Simulation summary

Formula & Space group & System & Method & Remark & Result & experiment \\
\hline
Ta6NiAs2 & P-62m & - & DFT-LDA & - & mean density of states in a window of roughly ±0.2 eV centred on EF 0.796 states/eV per atom & - \\
NbFe3 & Pm-3m & on the lattice of VFe3 & DFT (PBEsol) & - & net magnetic moment μ 0.58 μ_B/atom & - \\
Hg2ZnSb2 & P3m1 & (0001) in-plane biaxial strain of +1% & DFT-LDA & - & mean density of states in a window of roughly ±0.2 eV centred on EF 0.442 states/eV per atom & - \\
Xe & P63/mmc & - & LDA (VWN) & - & harmonic mean of the directional hole effective masses 2.094 mₑ & - \\
VPdN2 & I-42d & - & r2SCAN meta-GGA & - & ρ 6.465 g/cc; average nearest-neighbour interatomic distance 1.911 Å; unit-cell parameter a 4.656 Å; unit-cell edge length c 8.788 Å; average distance from the V site to its 4 nearest neighbors 1.831 Å & - \\
SrMgO4 & C2 & - & DFT (PBEsol) & - & bulk modulus B 102 GPa & - \\
Nb3Ti4Ge4 & Immm & - & SevenNet-l3i5 (machine-learned potential) & - & GH 37.51 GPa; VRH-averaged elastic modulus E 103.5 GPa; νH 0.379; longitudinal sound speed in the polycrystalline material 5.349 km s⁻¹; aggregate shear-wave velocity VS 2.361 km s⁻¹; Debye temperature derived from elastic moduli 308.2 K & - \\
NiCuAl2 & P4/mmm & - & DFT-LDA & - & cell volume per atom 11.9 Å³ per atom & - \\
MnPd2PtNi4 & P4/mmm & - & DFT-LDA & without LO-TO splitting & highest phonon wavenumber at q = 0 (without LO–TO splitting) 276 cm^-1 & - \\
UAgSb2 & P4/nmm & - & HISS & - & mean density of states in a window of roughly ±0.2 eV centred on EF 0.338 states/eV per atom; DOS spin polarization near EF 46.28 %; maximum site-projected spin moment 2.139 μB & - \\
AgF2H & R-3m & (0001) in-plane biaxial strain of -1% & DFT (PBEsol) & - & low-frequency dielectric constant 7.2 & - \\
SrAg2GeO4 & I222 & - & HSE06 hybrid DFT & - & calculated smallest valence-to-conduction band gap at the same k-point 2.323 eV & - \\
Pt2Cu3Au3 & P2/m & P2/m-type order, 67% pairs of dissimilar atoms & r2SCAN meta-GGA & - & cell volume per atom 14.8 Å³ per atom & - \\
LiHg2AlSe4 & I-4 & - & WC & - & calculated smallest valence-to-conduction band gap at the same k-point 1.038 eV & - \\
Mn3Sn2 & Pnma & (001) in-plane biaxial strain of -2.25% & HSE12 & - & calculated energy band gap 0.00 eV & - \\
Hf2NbAl & Cmcm & - & HISS & - & cell volume per atom 19.4 Å³ per atom & - \\
Cr4RuIr4 & Imm2 & - & MACE-MPA-0 (machine-learned potential) & - & cell volume per atom 13.4 Å³ per atom & - \\
Pt7Cu & Fm-3m & (001) in-plane biaxial strain of +3% & DFT-LDA & - & mean density of states in a window of roughly ±0.2 eV centred on EF 1.317 states/eV per atom & - \\
Hg2Zn5O7 & I-4m2 & - & DFT (PBEsol) & - & frequency of the lowest Γ-point optical mode (negative values denote imaginary frequencies) -33.01 cm^-1 & - \\
SnO2 & Ama2 & - & PBEsol+D3(BJ) & - & harmonic mean of the directional hole effective masses 1.630 mₑ & - \\
tetragonal TiRh & - & (001) in-plane biaxial strain of +1% & CHGNet 0.3.0 (machine-learned potential) & - & cell volume per atom 15.1 Å³ per atom & unstrained TiRh (P4/mmm): volume = 14.95 Å³/atom (diffraction) \\
Ta6FeAlGa & P-6 & +1% strain applied along the [0001] axis & r2SCAN meta-GGA & - & mean density of states in a window of roughly ±0.2 eV centred on EF 0.535 states/eV per atom; energy relative to the unstrained structure 0.680 meV/atom; σ_uniaxial (tensile > 0) 1.444 GPa & - \\
MnFe2Co3 & C2/m & - & PBEsol+DMFT & - & largest lasting magnetic moment of any d shell in the paramagnetic regime 2.750 μB; max. instantaneous d moment 3.150 μB & - \\
Ba2CdF6 & I4/mmm & - & PET-MAD-S 1.6 (machine-learned potential) & without LO-TO splitting & highest phonon wavenumber at q = 0 (without LO–TO splitting) 458 cm^-1 & - \\